AlB2-type B2Ti (#191) | DFT-r2SCAN | cell volume per atom 8.5 A^3/atom; vs expt.: volume 8.55 Å³/atom (diffraction)